Computed values

## Cu2O(100) model of the Cu native oxide, with 5.6 bridging OH sites per nm², reaction O-[C4H12NSi]* + Hf(NMe2)4 → O-Hf(NMe2)3* + [C4H12NSi]NMe2 (Hf(NMe2)4 = tetrakis(dimethylamido)hafnium) at a full inhibitor layer of bis(dimethylamino)dimethylsilane (bound by SiMe2(NMe2)2 + H* → SiC4H12N* + C2H7N; 1.4 per nm²), 1.43 nm² supercell, gas pressure 10 Pa
transition-state theory on rev-vdW-DF2//r2SCAN+rVV10 results
remark: not checked against measurements; a higher saddle may lie on the way; an unconfirmed saddle; other bonds change too; with estimated vibrations
log10 k_fwd (k_fwd in s⁻¹, adsorbed reactant) at 250 °C: -7.2

## low-k organosilicate glass (SiCOH) with a 1:3 CH3:Si ratio (Si30C10O55H30 supercell), reaction Si-CH3 + NH3 → Si-NH2 + CH4 of one molecule with one Si-CH3 bond, a single 1.84 Å bond, picked for its low TS energy, between the attacked Si (bound to 3 O, 1 C) and the leaving C (bound to 3 H, 1 Si, angles to the bond 107°, 113°, 114°)
r2SCAN+rVV10 results
remark: barely checked against measurements; the glass is a bond-switching model; probably about 0.2 eV too low, to judge by coupled cluster on molecules
TS energy (relative to the isolated molecule and bare glass): 1.83 eV
barrier height from the molecule's lowest-energy configuration adjacent to the bond: 1.90 eV

## organosilicate glass (SiCOH) with one methyl group to each Si (modelled as Si22C22O33H66), reaction Si-O + HF → Si-F + H-O of one molecule with one Si-O bond, at one 1.63 Å bond picked as typical, with the attacked Si bonded to 3 O and 1 C, and the leaving O to 2 Si at an angle of 148° to the bond, at the transition state
r2SCAN+rVV10 results
remark: the glass is a bond-switching model; a higher saddle may lie on the way
magnitude of the imaginary frequency with all other glass atoms fixed: 93 cm-1
r(Si_attacked–O_leaving): 1.82 Å
r(Si_attacked–F_molecule): 1.95 Å
distance d(F–H) between the molecule's F and the H being transferred: 1.36 Å
internuclear distance r from the migrating H to the leaving-group O: 1.06 Å

## amorphous multicomponent oxide with In, Ga and Zn cations in a mole ratio of 1:2:1, O atom (bonded to 3 Ga; 2.68 Å from the defect) at an O vacancy (charge 0; the missing O was bonded to 2 Ga and 1 Zn; nearest metals Zn at 1.6 Å, Ga at 1.6 Å, Ga at 1.6 Å, Ga at 3.1 Å and Ga at 3.3 Å)
HSE06 on r2SCAN geometries results
remark: such values missed their lab check; a learned potential made the glass
¹⁷O C_Q: 6.72 MHz

## Ru(0001) (clean surface), reaction Ru(EtCp)(NC4H4) → Ru(EtCp)* + NC4H4* (Ru(EtCp)(NC4H4) = (ethylcyclopentadienyl)(pyrrolyl)ruthenium) at a full inhibitor layer of bis(dimethylamino)dimethylsilane (bound by SiMe2(NMe2)2 → SiC6H17N2* + ½ H2; 1.9 per nm²), 1.57 nm² supercell, gas pressure 10 Pa
transition-state theory on r2SCAN+rVV10 results
remark: not checked against measurements; from a constrained structure, not a true saddle; the inhibitors move aside, over an unknown barrier; the top may be a constrained point on the way into the layer; with estimated vibrations
log10 of the net rate per site in s⁻¹ at 150 °C, ignoring competing reactions: -11.9
log10 of the net rate per site in s⁻¹ at 250 °C, ignoring competing reactions: -9.9
log10 of the net rate per site in s⁻¹ at 350 °C, ignoring competing reactions: -8.5

## the gas-phase reaction IrCl(cod) → IrCl + cod, cod: 1,5-cyclooctadiene
CCSD(T)//PBE0-D3(BJ) results
remark: not checked against measurements; spin-orbit coupling is treated only roughly
bond dissociation energy at 298 K (as an enthalpy): 446.1 kJ mol⁻¹

## amorphous Al2O3 surface with an OH density of 7.2 nm⁻², reaction [C6H5N]H* + Hf(NMe2)4 → [C6H5N]Hf(NMe2)3* + HNMe2 (Hf(NMe2)4 = tetrakis(dimethylamido)hafnium) at a full inhibitor layer of aniline (bound by aniline + OH* → C6H6N* + H2O; 4.5 per nm²), 1.11 nm² supercell, gas pressure 10 Pa
transition-state theory on HSE06-D3(BJ)//r2SCAN+rVV10 results
remark: not checked against measurements; from a constrained structure, not a true saddle; one patch of a glass that a learned potential made; the slab has a lower form; with estimated vibrations
Arrhenius activation energy at 250 °C, relative to the adsorbed state: 5.29 eV
log10 k_fwd (k_fwd in s⁻¹, adsorbed reactant) at 250 °C: -41.1
base-10 logarithm of the reactive sticking coefficient, 250 °C: -54.0

## SiI2CH3* → CH3* + SiI2* on Si-terminated Mo3Si(110)
RPBE//rev-vdW-DF2 results
remark: not checked against measurements
ΔEr (each adsorbed species calculated separately): 0.44 eV

## NH2/NH3-terminated AlN(0001), with NH2 on 3/4 and NH3 on 1/4 of the topmost Al atoms, reaction NH2* + Hacac → acac* + NH3 (Hacac = acetylacetone (enol)), 1.00 nm² supercell, gas pressure 10 Pa
transition-state theory on rev-vdW-DF2//r2SCAN+rVV10 results
remark: this method missed its lab check on sticking probabilities; an upper limit; from a constrained structure, not a true saddle; the polar slab has an unscreened field; with estimated vibrations
log10 k_fwd (k_fwd in s⁻¹, adsorbed reactant) at 250 °C: -24.8

## freestanding (011)-oriented nonpolar Pbcn Hf0.5Zr0.5O2 thin film with a thickness of 5 cation layers, hkl relative to a 4.9 Å × 5.7 Å × 5.2 Å cell, alternating Hf and Zr cation planes, unpassivated
r2SCAN+rVV10 results
remark: not checked against measurements; it may have no barrier to the lower form; only metastable
average metal–oxygen bond distance for O bonded to 2 cations on the side with the lower vacuum level: 1.99 Å
mean Bader charge on O atoms coordinated by 2 cations on the lower-vacuum-level face: -1.28 e
average metal–oxygen bond distance for O bonded to 3 cations on the side with the lower vacuum level: 2.10 Å
mean Bader charge on O atoms coordinated by 3 cations on the lower-vacuum-level face: -1.30 e

## ZrSiO4 (I41/amd), vacancy of Zr, in its lowest form at each charge
DD-r2SCAN results
remark: not checked against measurements
relaxation volume of the defect with charge -2, electron chemical potential at the VBM: 6.7 Å^3
relaxation volume at charge -2, Fermi level at the bottom of the conduction band: -1.9 Å^3
rate of change of the formation energy with equibiaxial tensile strain in (001), charge -2, Fermi level at the top of the valence band: -66 meV/%
dE_f/dε for uniaxial stress ∥ [100] (ε > 0 in tension, q = -2, EF = E_VBM, min. over orientations): -96 meV/%
max ∂E_form/∂ε for [100] uniaxial stress, tension positive, maximum taken over orientations, charge state q = -2, εF = VBM: 33 meV/%

## cleavage of the Si–Sn bond by HF in water for the SiH3-SnH3 cluster model of SiGeSn, 1 M etchant, 3 more waters treated explicitly, associative channel
DLPNO-CCSD(T)/CBS//B3LYP-D4 plus ωB97M-V/SMD solvation results
remark: this method missed its lab check; rough, as its top isn't a saddle
activation free energy at 25 °C (largest rise from the reactants or any earlier minimum): 84.2 kJ mol⁻¹
log10 k (Eyring, per bond, k in s⁻¹, 25 °C, 1 M etchant): -2.0

## reaction Al(acac)I* → Al(acac)* + I* on Al-terminated θ-CuAl2(001), acac: acetylacetonate
rev-vdW-DF2 results
remark: this method puts whole depositions too far uphill; the surface itself rearranges
ΔEr (each adsorbed species calculated separately): 0.59 eV

## Al1 N2 Ti1 (I4_1/amd), F bound to the N vacancy, F coordination: 3 Al + 3 Ti
r2SCAN results
closest F-Al contact: 2.04 Å
closest F-Ti contact: 2.22 Å
off-center displacement of F from the vacancy at the nearest ideal N site: 0.07 Å

## a free-standing (001) film of 6 cation layers cut from monoclinic (P21/c) ZrO2, with 1 × (O replaced by NH) on each face per 27 Å² cell
r2SCAN+rVV10 results
remark: not checked against measurements; sensitive to the arrangement of H; the k-mesh can miss a band edge
average ionization potential of the two surfaces: 5.54 eV
average electron affinity (EA) of the top and bottom surfaces: 2.46 eV
calculated band-gap energy (counting any surface states): 3.09 eV

## gas-phase reaction HfI(OMe)3 → Hf(OMe)3 + I
CCSD(T)//PBE0-D3(BJ) results
remark: not checked against measurements
bond dissociation energy at 298 K (as an enthalpy): 378.0 kJ mol⁻¹

## Al2O3 film on the In-terminated InAs(001) substrate, Al atom (bonded to 5 O at 1.79 to 1.91 Å; 5.3 Å into the amorphous Al2O3 from the interface) in a stack
r2SCAN ΔSCF on HSE06 geometries results
remark: atoms' shifts narrowly missed their lab check; one small model of the interface; the frozen core made Al's shifts 12% off in test molecules
Al 2p core-level shift with respect to the mean binding energy in the a-Al2O3 interior: 0.09 eV

## gas-phase reaction Cr(CO)5(thf) → Cr(CO)5 + THF, thf: tetrahydrofuran
r2SCAN-D4//PBE0-D3(BJ) results
remark: this method missed its lab check
bond dissociation energy at 298 K (as an enthalpy): 103.5 kJ mol⁻¹

## aqueous-phase reaction in which HO2⁻ oxidizes the Ge-Ge bond of the germanium model cluster GeH(GeH3)2-GeH3, one-step oxidation, [etchant] = 1 M, 3 extra explicit H2O
LC-ωPBE-D3(BJ)/SMD//B3LYP-D4 results
remark: this method missed its lab check
Gibbs free energy of association of the separated reactants into the reactant complex at 25 °C: 13.8 kJ mol⁻¹
Gibbs energy of the transition state relative to the separated reactants (2 Ge-O bonds form, Ge-Ge breaks and O-O breaks, 25 °C): 150.8 kJ/mol
Gibbs free energy of the product complex relative to the separated reactants at 25 °C: -313.0 kJ mol⁻¹

## pseudomorphic Co on bare TaC(100), 2 monolayers
r2SCAN+rVV10 results
work function: 4.22 eV
shortest adlayer–C(substrate) interatomic distance, first adlayer: 1.94 Å
atoms-in-molecules (AIM) charge per atom of the first layer: 0.01 e
unsigned Hirshfeld spin moment per atom in the outermost layer: 2.04 μB
d-band center (εd) of the topmost layer relative to EF: -1.65 eV

## tungsten(III) chloride (WCl3) (R-3)
rev-vdW-DF2 results
remark: has imaginary modes; open d shells are described poorly without a U; only collinear orders in a small cell were searched
net magnetisation per formula unit: 0.00 μB
largest site-resolved magnetic moment: 0.35 μB

## gas-phase reaction SbMe2I → SbMe2 + I
a collision-limit estimate on r2SCAN-D4//PBE0-D3(BJ) results
remark: not checked against measurements
log10(k∞,max/s⁻¹) at 200 °C: -9.1
log10(k∞,max/s⁻¹) at 300 °C: -4.7
log10(k∞,max/s⁻¹) at 400 °C: -1.6

## a Si dangling bond (backed by three C) near the interface of SiO2 on the polar faces of 4H-SiC, 0.8 Å into the 4H-SiC from interface 1, the Si face, (0001), of 4H-SiC against SiO2, total charge 0, reaction: Si• + HF → Si-F + H
HSE06 results
remark: one path at one site in one model; the released atom ends up bonded, not free; more than one step, with one saddle converged; not checked against measurements
energy at the top of the minimum-energy path relative to the unreacted neutral dangling bond and isolated HF: 1.06 eV

## SiBrCl3 adsorbed on Si-terminated TaSi2(10-12)
detailed balance with unit sticking on rev-vdW-DF2 results
remark: this method missed its lab check on binding energies
common logarithm of the desorption rate coefficient k_des in s⁻¹ at 200 °C: 12.4
common logarithm of the desorption rate coefficient k_des in s⁻¹ at 300 °C: 13.1
common logarithm of the desorption rate coefficient k_des in s⁻¹ at 400 °C: 13.5

## neutral hydrolysis of the Si–O bond in Si(OH)3-OPO(OH)2 (a cluster model of phosphosilicate glass) in aqueous solution, associative pathway in pure water, 3 extra explicit H2O
ωB97M-V/SMD//B3LYP-D4 results
remark: this method missed its lab check; in ωB97M-V/SMD it lies below a neighboring minimum, so is no barrier from that side
Gibbs free energy of the first transition state (Si-O bond formation) relative to the separated reactants at 25 °C: 10.6 kJ mol⁻¹

## niobium tin carbide MAX phase
r2SCAN results
unit-cell parameter a: 3.265 Å
unit-cell parameter c: 13.7842 Å
experiment: a = 3.245, c = 13.77 Å (hexagonal H-phase (Cr2AlC type, MAX phase), ceramic, powder X-ray diffraction)

## Au (Fm-3m), Ti on Au's site next to a vacancy of Au, in the lowest form on its migration path
RPBE results
remark: the same calculation in PBEsol missed its lab check
relaxation volume: -9.4 Å^3

## cubic gallium arsenide, v(As)-v(Ga) associate, lowest-energy configuration for each charge state
r2SCAN results
relaxation volume of the defect with charge +1, electron chemical potential at the VBM: 2.7 Å^3
relaxation volume at charge +1, Fermi level at the bottom of the conduction band: 20.4 Å^3
lowest (most negative or least positive) strain derivative of the formation energy among defect orientations, (001) biaxial tension, charge state +1, Fermi level at the valence band maximum: -47 meV/%
upper bound over defect orientations of the formation energy change per unit tensile biaxial strain in the (001) plane, charge +1, Fermi level at VBM: 3 meV/%
dE_f/dε for uniaxial stress ∥ [110] (ε > 0 in tension, q = +1, EF = E_VBM, min. over orientations): -45 meV/%
max ∂E_form/∂ε for [110] uniaxial stress, tension positive, maximum taken over orientations, charge state q = +1, εF = VBM: 11 meV/%

## Lu5Tl3 (P63/mcm), r2SCAN structure
r2SCAN + Boltzmann transport with a constant mean free path results
remark: not checked against measurements
transverse orbital magnetoresistance Δρ/ρ at Bλ = 100 T nm (averaged over three axes): 4.6 %
transverse orbital magnetoresistance Δρ/ρ at Bλ = 1000 T nm (averaged over three axes): 110 %
longitudinal Lorentz-force magnetoresistance Δρ/ρ0 (three-axis mean, B × mean free path = 100 T nm): 1.9 %
longitudinal Lorentz-force magnetoresistance Δρ/ρ0 (three-axis mean, B × mean free path = 1000 T nm): 30 %

## gas-phase reaction GaCl2(NiPr2) → GaHCl2 + iPrN=CMe2
ωB97M(2)//PBE0-D3(BJ) results
remark: not checked against measurements
ΔH(298 K) of reaction: 110.6 kJ mol⁻¹

## interstitial N at the coincidence interface of tetragonal MoSi2(110) with bcc Ta(110), solute coverage 1 atom per 1.06 nm², 3:7 coincidence cell, 24.7° rotation, Ta strained 1.4% and -3.1%
RPBE results
remark: the same calculation in r2SCAN missed its lab check; an idealized interface, with no sites tried inside the Ta; the conductor would break within itself first
change in Griffith work of interfacial separation per solute atom (Rice-Wang, negative if embrittling), solute on the tantalum fracture surface: -0.98 eV

## gas-phase reaction GaH3 + H2S → GaH2(SH) + H2
CCSD(T)//PBE0-D3(BJ) results
remark: not checked against measurements
ΔH(298 K) of reaction: -86.6 kJ mol⁻¹